First-principles data

| Crystal | Space group | Case | Method | Remark | Calculated band gap [eV] | experimental value |
|---|---|---|---|---|---|---|
| tricalcium tungstate | P2$_1$/c | - | mTASK | - | 4.38 | band gap 3.6 eV (powder, diffuse reflectance) |
| W$_2$SnS$_6$ | P3m1 | -2% biaxial strain in the (0001) plane | HSE06+D3(BJ) | - | 0.45 | - |
| RuRhNiIr | Cmm2 | - | r²SCAN | - | 0.00 | - |
| Ca$_4$Sn$_2$S$_3$O$_5$ | Pm | +1% biaxial strain in the (001) plane | PBE0-1/3 | - | 3.17 | - |
| Na$_2$ZnBr$_4$ | Cmmm | +2% biaxial strain in the (001) plane, other dimensions held | HSE | - | 4.44 | - |
| Ti5Mo4Ir | P4/mmm | - | HSE | - | 0.00 | - |
| Cd$_3$SbBr$_3$ | Pm | - | HSE | - | 1.31 | - |
| PbSnTe$_2$ | P2/m | - | HSE | - | 0.36 | - |
| WRuIr$_2$O$_8$ | Cmm2 | +2% uniaxial strain along [100] | r²SCAN | - | 0.00 | - |
| Rh7Sn | Fm-3m | - | GGA-PBEsol | - | 0.00 | - |
| Li$_2$Sc$_2$SiS$_6$ | Cc | - | RS-DDH | - | 4.20 | - |
| ScPS$_2$Se$_2$ | P1 | - | DD-r²SCANH | - | 2.05 | - |
| Sr5PbSe6 | P-31m | on the lattice of Sr5PbTe6 | r²SCAN0 | - | 3.92 | - |
| Mn$_4$VPtC$_2$ | Immm | - | HSE | - | 0.00 | - |
| Hf$_2$Ni$_4$ZnGa | P$\bar{3}$m1 | - | HSE | - | 0.00 | - |
| SrAu$_2$GeS$_2$Se$_2$ | C2 | - | WC | doubtful: the cells may differ in a second way, such as a distortion that only some of them made, so their differences needn't come from the stated change | 1.24 | - |
| RuCo$_6$Ag$_3$ | P3m1 | +3.6% uniaxial strain along [1-100], other dimensions held | HSE | - | 0.00 | - |
| W$_2$V$_2$Se$_3$Te$_5$ | P3m1 | - | HSEsol | - | 0.00 | - |
| TaSSe | - | sheet | GGA-PBEsol | - | 0.00 | - |
| Zr$_6$NiBi$_2$ | P$\bar{6}$2m | - | HISS | - | 0.00 | - |
| vanadium(IV) sulfide | P6$_3$/mmc | on the lattice of NbS2 | r²SCAN+D3(BJ) | - | 0.00 | - |
| NiCr$_2$SnO$_6$ | R3 | +0.75% biaxial strain in the (11-20) plane | PBEsol+DMFT | - | 2.76 | - |
| RhPtCuAl$_6$ | P4mm | - | HSE | - | 0.00 | - |
| AlMo$_5$ | Cmmm | +0.75% biaxial strain in the (010) plane | HSE | - | 0.00 | - |